Calculations on TaAg3Al2 in P63/mmc (on the lattice of TaCu3Al2) with r2SCAN yield an average nearest-neighbor distance of 2.494 Å and a mean distance between the Ag site and its first-shell neighbors of 2.697 Å.
With PBEsol, we obtain for TiSnPt2S8 in C2/m (+0.8% uniaxial strain along [001]) a theoretical electronic band gap of 0.33 eV.
Calculations on BiBaBS4 in C2/m with HSE06 yield a theoretical electronic band gap of 2.79 eV. In experiments on it, the band gap is 2.34 eV (experimental value quoted from Geng et al.).
Calculations on MoWNbTa in F-43m (uniaxial ε_[001] = +2.25%, ε_⊥ = 0) with MS1 yield a DOS near E_F (about ±0.2 eV) of 0.628 states/eV per atom, an average electron speed at the Fermi level of 7.544 10⁵ m/s, an elastic strain energy of 8.809 meV atom⁻¹ and an applied uniaxial stress (σ > 0 for tension) of 7.983 GPa.